Computed values

The point defect Ta(V) in monoclinic lanthanum vanadate (on 1 of 4 sublattice sites) was studied in r2SCAN+D3(BJ)-ATM, where its energy of substitution equals -0.67 eV. Experimentally, KAuO2 (Pmmm) has a volume of 15.75 Å³/atom (diffraction). KAuO2 [Cmcm] was studied in r2SCAN+D4, where its volume equals 18.5 Å3/atom. Within r2SCAN, LaPdCuSn2 [P21/m] is found to have a volume of 22.1 Å3/atom. Within r2SCAN+SOC, the point defect Cu(Ga)^{×} in Sc4Pd2CuGa [R-3m] (calculated in a cell of 32 atoms) is found to have a density of states within about 0.4 eV of the Fermi energy of 0.616 states/eV per atom. Co2Ni2Cu [P-3m1] was studied in EAM (force field), where its volume equals 11.2 Å3/atom. Within HSE06, the point defect Nb(Mo) in calcium molybdate (CaMoO4) [I41/amd] (on 1 of 6 sublattice sites) is found to have a lattice parameter a of 7.393 angstrom, a c-axis length of 6.656 angstrom, an average of the 4 shortest interatomic distances from the doping site of 1.835 angstrom and a relative change in volume per atom of 0.996 %. Y2NCl3 [Pbcn] was studied in PBEsol, where its E_f equals -2.23 eV/atom. A neutral Br vacancy in TaCl3Br [Immm] (30-atom cell, from the pure elements) was studied in HSE06+D3(BJ) (remark: doubtful: it includes the strain energy of another functional's geometry), where its energy of formation equals 4.16 eV. The point defect Al(Ga)^{×} in In2GaAlN4 [P-42m] (calculated in a cell of 32 atoms) was studied in r2SCAN, where its average nearest-neighbor outward relaxation at the defect site equals -0.053 angstrom and its maximum change in position of a host atom equals 0.053 angstrom. Within r2SCAN, the point defect V(Sc)^{×} in Sc2PdCu [P4/mmm] (32-atom supercell, referenced to the pure elements) is found to have an energy of formation of 2.35 eV. The point defect Ba(Sr) in SrCuBi [P4/nmm] (with 25% barium) was studied in PBEsol, where its density of states within about 0.4 eV of the Fermi energy equals 0.152 states/eV per atom. Within r2SCAN, a LuTlS2(11-20) slab [R-3m] (slab thickness = 5.8 Å) is found to have a surface energy per unit area of 0.85 J m⁻².